Computed values

Compound; Space group; Case; lab value; Theory; Remark; Result
NaAgS; F-43m; -; -; PET-MAD-S 1.6+D3(BJ) (machine-learned potential); -; bulk modulus 49 GPa
BaZn2Si2; P-3m1; -; -; LDA; -; volume 22.0 Å³/atom
AlGeTe2; R-3m; -; -; r2SCAN; -; lowest optical phonon at the zone centre (negative if imaginary) 37.17 cm⁻¹
CuInTe2; R3m; -; CuInTe2 (I-42d): volume = 29.33 Å³/atom (diffraction); PET-MAD-S 1.6 (machine-learned potential); -; volume 30.1 Å³/atom
K2LaRuO6; Fm-3m; -; -; r2SCAN+rVV10; -; density of states within about 0.2 eV of the Fermi level 0.479 states/eV per atom
MgYZnGa; F-43m; -; -; HSE06; without LO-TO splitting; top optical phonon 211 cm-1
SrMgGa4; P-6m2; -; -; rMS-RPBEl; -; volume 21.7 Å³/atom
HfTaNbAu; F-43m; -; -; LDA; -; "density of states within about 0.2 eV of the Fermi level 0.835 states/eV per atom; mean Fermi velocity 3.423 10⁵ m/s"
Cu2SnTe3; Imm2; +0.8% biaxial strain in the (001) plane; -; LAK; -; computed band gap 0.00 eV
Ba2AgCuTe2F2; P-4m2; -; -; M06-2X; -; computed band gap 5.11 eV
MgYLu2O; P4/mmm; -; -; vdW-DF-cx; -; energy of formation -1.24 eV/atom
SiP; P63mc; -; SiP (Cmc21): volume = 20.64 Å³/atom (293 K, diffraction); HSE06+D3(BJ); -; volume 17.0 Å³/atom
MgY4Se7; Cm; -; -; PBEsol; -; lowest optical phonon at the zone centre (negative if imaginary) 41.66 cm⁻¹
Cd5OSe4; I-4m2; -; -; r2SCAN+D3(BJ); -; hole mass (harmonic mean over directions) 0.253 m_e
LaPdMnGe2; I-4m2; P = 20 GPa; -; LDA; doubtful; volume 15.6 Å³/atom
Ga3AlAs4; Pm; -; Ga0.75Al0.25As (alloy, F-43m): band gap = 1.81 eV (film, 300 K, direct, reflectivity); PBE0; -; computed band gap 2.16 eV
AsTe2; C2/m; lattice fixed to that of SbTe2; -; rVV10; -; lowest optical phonon at the zone centre (negative if imaginary) -84.30 cm⁻¹
MgZnTe2; P-4m2; -1.2% uniaxial strain along [001]; -; PBEsol; -; "lowest optical phonon at the zone centre (negative if imaginary) 53.78 cm⁻¹; mean lattice thermal conductivity at 300 K 9.236 W/(m K); lattice thermal conductivity across the c axis at 300 K 9.987 W/(m K); lattice thermal conductivity along the c axis at 300 K 7.735 W/(m K); mean lattice thermal conductivity at 300 K with a single isotope of each element 9.538 W/(m K)"
CdSnGeO5; C2/c; -; -; r2SCAN+D3(BJ); -; energy of formation -1.76 eV/atom
PtCdF6; R-3; -; -; r2SCAN; without LO-TO splitting; top optical phonon 613 cm-1
HfZr2SnO8; P-42m; -; -; HSE06; -; computed band gap 5.59 eV
Nb3Sb; Pm-3n; -; -; PBEsol; -; "density of states within about 0.2 eV of the Fermi level 0.576 states/eV per atom; shear modulus (Hill average) 90.87 GPa; Young's modulus (Hill average) 234.9 GPa; elastic constant C11 340.5 GPa; elastic constant C12 112.7 GPa; elastic constant C44 78.11 GPa"
Pb4Sn2SeSTe4; Cm; -; -; r2SCAN; doubtful: the cells may differ in a second way, such as a distortion that only some of them made, so their differences needn't come from the stated change; computed band gap 0.82 eV
Ag6Si; C2/m; -; -; PBEsol; -; volume 16.4 Å³/atom